Within GGA-PBEsol, Zn2STe in R3m is found to have a mean atomic volume of 23.4 Å³/atom.
ordered Mg$_{0.75}$Hg$_{0.25}$S in P$\bar{4}$3m (at 4 GPa) was studied in GAM, where its mean atomic volume equals 22.5 Å³/atom.
Within r²SCAN, AlBN$_{2}$ in R3m (at 3 GPa) is found to have a mean atomic volume of 8.1 Å³/atom.
Within LAK, defect chalcopyrite cadmium aluminum sulfide in I$\bar{4}$ is found to have a mean atomic volume of 23.4 Å³/atom. In the lab, it shows a volume of 22.82 Å³/atom (diffraction).